DFT results

LuCu5S4 (P2/c)
functional: PBE
volume: 16.9 Å³ per atom

cubic Fr$_2$TlAlF$_6$ (Fm-3m, #225)
functional: r²SCAN
volume: 19.1 Å³ per atom

orthorhombic TiPtAl$_2$ (Cmcm, #63)
functional: r²SCAN
volume: 16.1 Å³ per atom

monoclinic ScCrF$_5$ (C2/c, #15)
functional: r²SCAN
volume: 14.8 Å³ per atom

orthorhombic NaMnF$_5$ (Immm, #71)
functional: HSE06
volume: 14.0 Å³ per atom

Na2HgO2 (I4/mmm)
functional: PBE
volume: 16.2 Å³ per atom
experiment: volume 15.49 Å³/atom (diffraction)

Mn2CrReO6 (R3)
functional: r2SCAN+U
volume: 10.8 Å³ per atom

monoclinic NaInF$_4$ (P2$_1$/c, #14)
functional: HSE06
volume: 14.8 Å³ per atom

tetragonal CsNi$_2$Te$_2$ (I4/mmm, #139)
functional: r²SCAN
volume: 26.6 Å³ per atom

hexagonal Li$_2$CuSb (P6$_3$/mmc, #194)
functional: r2SCAN+rVV10
volume: 17.8 Å³ per atom

trigonal BHS (P3m1, #156)
functional: r²SCAN
volume: 13.6 Å³ per atom

orthorhombic Fe$_8$Zn$_2$C (Cmmm, #65)
functional: r²SCAN
volume: 11.5 Å³ per atom

rhombohedral CuPaN$_2$ (R-3m, #166)
functional: r2SCAN+rVV10
volume: 15.8 Å³ per atom

tetragonal YTOS (I4/mmm, #139)
functional: r2SCAN+rVV10
volume: 14.7 Å³ per atom

orthorhombic manganese(II) oxide (Pbca, #61)
functional: r²SCAN
volume: 13.4 Å³ per atom
experiment: MnO (Fm-3m): volume 10.99 Å³/atom (diffraction)

monoclinic SrMnO$_2$ (P2/m, #10)
functional: r2SCAN+U
volume: 13.8 Å³ per atom